Simulation summary

formula, space group, experiment, method, remark, magnetic moment [μB/atom]
AgNiF3, C2/m, -, r2SCAN+U, the magnetic order is undecided, 0.4
Mn2GeRuO6, R3, -, PBE+U, -, 0.8
LiSrNiF6, Cc, -, r2SCAN+U, the magnetic order is undecided, 0.1
CuTaW₂S₆, "P6₃/mcm, No. 193", -, GGA-PBE, -, 0.0
FeBe₂, "Fd-3m, No. 227", FeBe2 (P63/mmc): saturation moment per atom = 0.65 μB (magnetization), r²SCAN, -, 0.7
GdIr₃B₂, "P6/mmm, No. 191", -, r²SCAN, the magnetic order is undecided, 0.0
MoNi₆Zn, "Pmm2, No. 25", -, r²SCAN, -, 0.0
NiFe2S6, Pnnm, -, r2SCAN+rVV10, -, 0.0
MnPdHg₈, "Pm-3m, No. 221", -, r²SCAN, -, 0.0
inverse perovskite Sr₃PbO, -, -, GGA-PBE, -, 0.0
Sr₂SnS₄, "Ama2, No. 40", -, HSEsol, -, 0.0
cubic spinel CdIn₂O₄, -, -, r2SCAN+U, -, 0.0